Calculated properties

| Compound | Symmetry | Case | expt. | Method | Result |
|---|---|---|---|---|---|
| ZrVRu₂ | #225 | - | - | AM05 | cell volume per atom 15 Å³ per atom |
| rhombohedral LaGaO3 | R-3c | +3.6% uniaxial strain along [1-100], other dimensions held | - | HSE06+BSE | n_BSE(589 nm) 2.203 |
| zinc-blende BeO | - | - | BeO (P63mc): volume 6.90 Å³/atom (diffraction) | AFQMC | cell volume per atom 7 Å³ per atom |
| Tl₂CdPbBr₆ | #146 | - | - | BLYP | harmonic average of the effective mass of holes over crystal directions 1.664 m_e |